First-principles data

Within r²SCAN+rVV10, TiZrS2Se2 [P3m1] (-4.5% (0001) biaxial strain) is found to have a lowest optical phonon at the zone centre (negative if imaginary) of 30.24 cm⁻¹.

In the lab, unstrained CuInS2 (I-42d) shows a highest zone-centre phonon of 328 cm⁻¹ (infrared spectroscopy). Within DFT (PBEsol), CuAu-type copper indium sulfide (+1% uniaxial deformation along [100]) (remark: without LO-TO splitting) is found to have a top optical phonon of 300 cm-1.